Simulation summary

PET-OMat-S (machine-learned potential) run on MnSn3Te4 (Pm-3m) finished: volume = 31 Å³/atom
Stillinger-Weber (force field) run on orthorhombic ordered CdS0.8Se0.2 (Imm2, orthorhombic) finished: volume = 25 Å³/atom
DFT (PBEsol) run on trigonal ordered HgSe0.5Te0.5 (P3m1, trigonal) finished: formation energy = -0.2 eV/atom
DFT (PBEsol) run on cubic CsNaMnF6 (F-43m, cubic) finished: magnetic moment = 0.3 μB/atom
PET-MAD-S 1.6 (machine-learned potential) run on zinc-blende AlSb, (001) biaxial strain, ε_∥ = +3%, ε_⊥ = 0 (remark: without LO-TO splitting) finished: highest zone-center phonon = 286 cm-1 [lab value: unstrained AlSb (F-43m): highest zone-centre phonon 319 cm⁻¹ (infrared reststrahlen reflectivity)]
PET-OMat-S (machine-learned potential) run on tetragonal Fe4CoPt5 (P4/mmm, tetragonal) finished: shear modulus (Hill average) = 140.4 GPa, Young's modulus (Hill average) = 338.8 GPa, elastic constant C11 = 445.0 GPa, elastic constant C12 = 45.61 GPa, elastic constant C13 = 124.0 GPa, elastic constant C33 = 272.2 GPa
DFT (PBEsol) run on wurtzite LiCl, (0001) biaxial strain, ε_∥ = -2.4%, ε_⊥ = 0 finished: lowest optical phonon at the zone centre (negative if imaginary) = 67.20 cm⁻¹, mean electronic relative permittivity = 2.593 [lab value: unstrained LiCl (NaCl structure, Fm-3m): electronic permittivity 2.75 (290 K)]
DFT (PBEsol) run on 21R-SiC, ε_[0001] = +0.5%, uniaxial finished: energy relative to the unstrained cell = 0.418 meV/atom, uniaxial stress, positive in tension = 2.652 GPa
DFT (PBEsol) run on Tl3VSe4 (I-43m), -1.5% biaxial strain in the (001) plane finished: density = 7.425 g/cm³, mean distance to the nearest neighbour = 2.584 Å, shortest distance from Se to its first shell of neighbours = 2.273 Å, longest distance from Se to its first shell of neighbours = 2.273 Å, strain normal to the (001) plane = 0.971 %
DFT-LDA run on monoclinic SnHfSiO6 (P2, monoclinic), uniaxially strained by +3% along [010], zero transverse strain finished: mean distance to the nearest neighbour = 1.759 Å, shortest distance from O to its first shell of neighbours = 1.626 Å, longest distance from O to its first shell of neighbours = 1.930 Å
DFT (PBE) run on orthorhombic Ni3AgCu2Sn2 (Pmm2, orthorhombic) finished: longest distance from Cu to its first shell of neighbours = 3.084 Å
DFT (PBE) run on tetragonal Li3PS4 (I-42m, tetragonal), -0.75% (110) biaxial strain finished: energy relative to the unstrained cell = 0.378 meV/atom, mean in-plane stress, positive in tension = -0.373 GPa
HSE06@PBE run on trigonal GeBi3SbTe7 (P3m1, trigonal), +1.2% (0001) biaxial strain finished: calculated band gap = 0.7 eV
DFT (PBEsol) run on ZrAs (Fm-3m) finished: density of states within about 0.2 eV of the Fermi level = 0.495 states/eV per atom, mean Fermi velocity = 7.373 10⁵ m/s
PET-OMAD-S (machine-learned potential) run on rhombohedral ordered Ge0.4Si0.6 (R-3m, rhombohedral), +4.5% (11-20) biaxial strain finished: volume = 22 Å³/atom
r²SCAN+rVV10 run on tetragonal Ge2CO2 (I-4m2, tetragonal) finished: volume = 12 Å³/atom